Calculations on rhombohedral perovskite LaCoO3 with derived from a Pourbaix diagram (r2SCAN+U, with tabulated energies of ions and oxides) yield a largest driving force per Co atom to decompose in water at pH 14 from 0.6 to 1.5 V of 0.68 eV.